First-principles data

When BaNiO₅Y₂ (space group Immm) is calculated with DFT-r2SCAN, the atomic volume is 13.6 Å3/atom. As measured, it has a volume of 13.63 Å³/atom (diffraction).

When AsTiZr (space group I4/mmm) is calculated with r2SCAN+rVV10, the mass per unit volume is 6.75 g/cm³, the energy relative to competing phases is -91 meV/atom, the cohesive energy is 5.77 eV per atom and the electronic density of states at the Fermi level N(EF) is 0.45 per eV per atom.

When BaHgSrTe₃ (space group Pnma) is calculated with DFT-HSE06, the computed band-gap energy is 1.68 eV.

When Oᵢ in Ba₃Gd₂O₉Y₂ (space group R3) is calculated with DFT-r2SCAN, the O–host binding energy for a single guest atom is 0.06 eV, the volume occupied by a single inserted O atom is 7.3 Å3 and the O-induced change in net cell magnetic moment (one atom added) is 0.00 μB.